Q: What does GGA-PBEsol give for orthorhombic WMnZn in Ama2?
A: The volume is 13 Å³/atom.

When CsAgO (I4/mmm) is measured, the volume is 26.96 Å³/atom (diffraction).
Q: What does GGA-PBEsol give for tetragonal CsAgO in I4/mmm (started as I4/m)?
A: The volume is 26 Å³/atom.

Task: estimate the WC+SOC result for a sheet of TaS2 (+1.2% biaxial strain in its plane).
Answer: density of states within about 0.2 eV of the Fermi level 0.713 states/eV per atom

Q: What does GGA-PBEsol give for rhombohedral Fe₂PBr in R3̄m?
A: The mean Fermi velocity is 1.476 10⁵ m/s and the largest spin moment on one atom is 1.007 μB.

Task: estimate the LAK result for rhombohedral Mo₂Si₅C₇ in R3m (+3% biaxial strain in the (0001) plane, other dimensions held).
Answer: calculated band gap 0.0 eV

Task: estimate the GGA-PBEsol result for rhombohedral ScAlN₂ in R3̄m.
Answer: bulk modulus 233 GPa

Task: estimate the PET-OMat-S (machine-learned potential) result for monoclinic WCrAl₈ in C2/m.
Answer: shear modulus (Hill average) 65.14 GPa and Young's modulus (Hill average) 163.6 GPa

Q: What does SevenNet-0 (machine-learned potential) give for rhombohedral BeZnS₂ in R3̄m?
A: The lowest optical phonon at the zone centre (negative if imaginary) is -77.26 cm⁻¹.